Calculated properties

Compound  Space group  System  Method  Remark  Result  observed
monoclinic hafnia  P21/c  -  DFT-PBE  -  atomic volume 11.7 A^3/atom  volume 11.53 Å³/atom (diffraction)
ScAlO3  R32  -2.4% uniaxial strain along [0001]  DFT-PBE  doubtful  conduction-band effective mass 1.24 m0  -
rhombohedral graphite (C)  R-3m  -  rev-vdW-DF2  -  calculated density 2.292 g/cm³; mean nearest-neighbor separation 1.423 angstrom; a-axis length 2.465 angstrom; lattice parameter c 9.922 angstrom; shortest C–X distance (X any atom) 1.423 angstrom  a = 2.456, c = 10.044 Å (3-layer polytype, powder, X-ray diffraction); C (hexagonal (graphite), P63/mmc): density 2.25 g/cm³
TaNbRu2  P4/mmm  +3% biaxial strain in the (100) plane  PET-OMat-S (machine-learned potential)  -  strain energy E_s 32.45 meV atom⁻¹; mean in-plane stress σ_∥ (positive = tensile) 10.60 GPa  -
wurtzite AlSb  P63mc  started as Cmc21  DFT-r2SCAN  -  energy relative to the rock-salt phase -290.7 meV atom⁻¹  -
AgInPBr  I212121  -  DFT-PBEsol  -  calculated band gap 0.45 eV  -
Co4TiZrSi4  C2/m  -  DFT-PBE  doubtful: it includes the strain energy of another functional's geometry  ΔH_f -0.68 eV atom⁻¹  -
SnSi2O6  C2  -  DFT (LDA)  -  distance from oxygen to the closest atom in its first coordination shell 1.614 angstrom; first-shell O bond distance (max.) 1.633 angstrom  -
ZrTa3Si4  Pmm2  at 12 GPa  DFT (LDA)  -  mean density of states in a window of roughly ±0.2 eV centred on E_F 0.416 states/eV per atom  -
Nb3WSi2  C2  -  DFT-PBE  -  mean density of states in a window of roughly ±0.4 eV centred on E_F 0.726 states/eV per atom  -
wurtzite InP  P63mc  +1.5% uniaxial strain along [0001]  DFT-PBE  -  lowest optical phonon frequency at Γ (imaginary shown as negative) 53.46 cm⁻¹  -
Ti2NbN3  P-3m1  ε_biax = +1.2% in the (0001) plane  DFT-PBE  -  atomic volume 10.1 A^3/atom  -
CdZnSe2  P-4m2  -  HSE06@PBE  -  calculated band gap 1.54 eV  CdZnSe2 (alloy, F-43m): band gap 2.1 eV (experimental value quoted from Adachi's 2009 compilation)
Y3Co3As4  I-43d  -  DFT-PBE  -  maximum local spin moment 0.600 Bohr magnetons  -
orthorhombic barium orthosilicate  -  -  DFT-PBEsol  -  conduction-band effective mass 0.56 m0  -
PbSrHf2O6  Fm-3m  -  PW91  -  calculated direct gap E_g,dir 3.345 eV  -
Li2PtGa  F-43m  -  SevenNet-l3i5 (machine-learned potential)  -  atomic volume 14.0 A^3/atom  volume 13.97 Å³/atom (diffraction)
Ge2Bi2S5  Cm  -  DFT-PBEsol  -  ΔH_f -0.30 eV atom⁻¹  -
cubic perovskite calcium stannate  -  -  DFT (LDA)  -  calculated band gap 1.60 eV  CaSnO3 (Pnma): band gap 4.6 eV (powder, diffuse reflectance)
RhCu2  P-3m1  -  vdW-DF-cx  -  mean density of states in a window of roughly ±0.2 eV centred on E_F 0.819 states/eV per atom  -
HfMo2  Fd-3m  -  MACE-MPA-0 (machine-learned potential)  -  atomic volume 17.9 A^3/atom  volume 18.13 Å³/atom (diffraction)
NbP2O6  Pbca  -  DFT-PBEsol  -  calculated density 3.564 g/cm³; mean nearest-neighbor separation 1.705 angstrom; a-axis length 4.959 angstrom; b-axis length 5.839 angstrom; lattice parameter c 16.14 angstrom; mean P-site bond distance (CN = 7) 2.339 angstrom  -
Al2SeS  P-6m2  ε_biax = -2.4% in the (0001) plane  PBE+D3(BJ)  -  lowest optical phonon frequency at Γ (imaginary shown as negative) 24.28 cm⁻¹; average electronic part of the relative permittivity 6.646  -
MnFe5  P2/m  +1% biaxial strain in the (010) plane  MEAM (force field)  -  strain energy E_s 2.355 meV atom⁻¹; mean in-plane stress σ_∥ (positive = tensile) 3.138 GPa  -
Pd2GeSi  Pmn21  -  DFT-PBEsol  -  ΔH_f -0.56 eV atom⁻¹  -
Na3Hg  I4/mmm  on the lattice of Ce3Hg  DFT-PBEsol  -  mean nearest-neighbor separation 3.246 angstrom; mean Na-site bond distance (CN = 12) 3.272 angstrom  -
Zr4InAlC2  P-6m2  -  PET-OMat-S (machine-learned potential)  -  Hill shear modulus 77.71 GPa; Young's modulus (Voigt–Reuss–Hill average) 189.7 GPa; elastic constant C11 228.1 GPa; elastic constant C12 66.93 GPa; elastic constant C13 51.96 GPa; elastic constant C33 222.1 GPa  -
In4Al2As5Sb  Cm  -  DFT-r2SCAN  -  hole effective mass (harmonic mean over directions) 0.114 m0  -
FeCoGe2  P21  -  SevenNet-l3i5 (machine-learned potential)  -  ΔH_f -0.18 eV atom⁻¹  -
Hf2Si4C5  R-3m  -  optB88-vdW  -  mean density of states in a window of roughly ±0.4 eV centred on E_F 0.198 states/eV per atom  -
CoMnO3  R-3  -  RPBE  not the ground state  magnetic moment per atom 1.17 Bohr magnetons per atom  saturation moment per atom 0.144 μB (ilmenite, extrapolated to 0 K and infinite field)
zinc blende ZnS  -  ε_biax = +1% in the (001) plane  DFT-PBEsol  -  atomic volume 19.5 A^3/atom  unstrained ZnS (F-43m): volume 19.78 Å³/atom (diffraction)